1. Zr3Nb3Ir2 [Pmm2], +2.25% shear, axes [100] and [001]: DFT-HSE06 calculated bandgap 0.00 eV
2. Mg3Y2Co2 [Cmmm], +1.2% shear, axes [100] and [010]: BEEF-vdW calculated bandgap 0.00 eV
3. ordered YSc0.5Ga0.5N2 [Pmm2], using the Y2ScInN4 cell parameters: HSEsol calculated bandgap 1.61 eV
4. MnBiO3 [Pm-3m]: DFT-HSE06 calculated bandgap 0.00 eV [experiment: MnBiO3 (monoclinic distorted perovskite, C2/c): band gap = 0.9 eV (powder, soft X-ray emission and absorption)]
5. SnPt2SSe5 [P3m1], -3.6% biaxial strain in the (0001) plane, other dimensions held: rev-vdW-DF2 (remark: doubtful) calculated bandgap 0.00 eV
6. Ba2ReNiO6 [Fm-3m], using the Ba2UNiO6 cell parameters: PBEsol+SOC calculated bandgap 0.00 eV
7. Co8Cu [I4/mmm]: DFT-HSE06 (remark: doubtful: it relaxed to a cell whose proportions differ from the given one's by over 8%) calculated bandgap 0.00 eV
8. carbon dioxide [Pbcn], external pressure of 6 GPa: evGW0@r2SCAN calculated bandgap 10.95 eV
9. triclinic CaGe2O5: DD-RSH-CAM calculated bandgap 6.34 eV
10. PdInSn [R3m], using the AgInSn cell parameters: DFT-PBEsol calculated bandgap 0.00 eV
11. TiPtO4 [P2/m]: DFT-HSE06 (remark: doubtful) calculated bandgap 1.35 eV
12. Mg2Al2Te5 [P-3m1]: DFT-r2SCAN calculated bandgap 1.16 eV